Ni (space group Fd-3m) / DFT (PBE) / volume per atom: 11.5 Å3/atom; vs measured: Ni (Fm-3m): volume = 10.94 Å³/atom (diffraction)
Pd₄Au₃Ag₂Sn₃ (space group P3̄m1) / r2SCAN meta-GGA / volume per atom: 17.7 Å3/atom
LaIn₂N₃ (space group P3̄m1), ordered, space group P3̄m1, 17% unlike pairs / PET-OMAD-S (machine-learned potential) / volume per atom: 14.3 Å3/atom
CdHg₃STe₃ (space group Pmm2) / Stillinger-Weber (force field) / volume per atom: 31.3 Å3/atom
Zn₃CS (space group Pmmm) / MACE-MPA-0 (machine-learned potential) (remark: doubtful: it relaxed to a cell whose proportions differ from the given one's by over 8%) / volume per atom: 15.7 Å3/atom
Li₂MnO₂F (space group Cc), +1% isotropic strain within the (001) plane / DFT (PBEsol) / volume per atom: 8.9 Å3/atom
SiC4 (space group R3m) / PET-OMat-S (machine-learned potential) / volume per atom: 7.6 Å3/atom
GeC (space group Cm) / DFT (PBEsol) / volume per atom: 12.3 Å3/atom
Mo₅Ni (space group Cmmm), at 7.5 gigapascals / DFT (PBE) / volume per atom: 14.7 Å3/atom
cubic AlP / DFT-LDA / volume per atom: 20.2 Å3/atom
Hf3SnO8 (space group Pmmm) / DFT (PBEsol) / volume per atom: 10.7 Å3/atom
Sn₃Si₅ (space group C2/c), uniaxial strain ∥ [100]: -3.6% / DFT-LDA / volume per atom: 23.6 Å3/atom
TmAg₂In (space group Fm3̄m) / PET-OMat-S (machine-learned potential) / volume per atom: 20.9 Å3/atom; vs measured: volume = 20.24 Å³/atom (diffraction)
SiO2 (space group Ima2), +0.5% biaxial strain in the (001) plane / PET-OMat-S (machine-learned potential) / volume per atom: 18.6 Å3/atom; vs measured: unstrained SiO2 (P3221): volume = 12.56 Å³/atom (diffraction)
HfVMo2 (space group P2/m) / DFT (PBEsol) / volume per atom: 15.9 Å3/atom
A15 Mo₃Ir, +1.2% isotropic strain within the (001) plane / MACE-MPA-0 (machine-learned potential) / volume per atom: 15.4 Å3/atom
cubic CsPbF₃ (space group Pm3̄m), -1.5% isotropic strain within the (001) plane / DFT-LDA / volume per atom: 20.7 Å3/atom; vs measured: unstrained CsPbF3 (Pm-3m): volume = 21.77 Å³/atom (diffraction)
ScTaIr₆B (space group F4̄3m) / MACE-MPA-0 (machine-learned potential) / volume per atom: 14.3 Å3/atom
WMoSe₄ (space group Pmmn), -0.5% isotropic strain within the (010) plane / PBE+D3(BJ) / volume per atom: 19.7 Å3/atom
AuCu₂ (space group P3̄m1) / PET-OMAD-S (machine-learned potential) / volume per atom: 13.6 Å3/atom
HfTi3Si4 (space group Pm), -4.5% biaxial strain in the (001) plane / PET-MAD-S 1.6 (machine-learned potential) / volume per atom: 14.6 Å3/atom
Lu₂YN₃ (space group Immm) / r2SCAN meta-GGA / volume per atom: 13.7 Å3/atom
HfV₄C₃ (space group P6₃/mmc), uniaxial strain ∥ [0001]: +2% / GFN1-xTB (tight binding) (remark: doubtful: it relaxed to a cell whose proportions differ from the given one's by over 8%) / volume per atom: 10.9 Å3/atom
tetradymite-type Sb₂SeTe₂, uniaxial strain ∥ [112̄0]: +0.75% / SevenNet-0+D3(BJ) (machine-learned potential) / volume per atom: 29.9 Å3/atom; vs measured: unstrained Sb2SeTe2 (R-3m): volume = 30.32 Å³/atom (302 K, diffraction)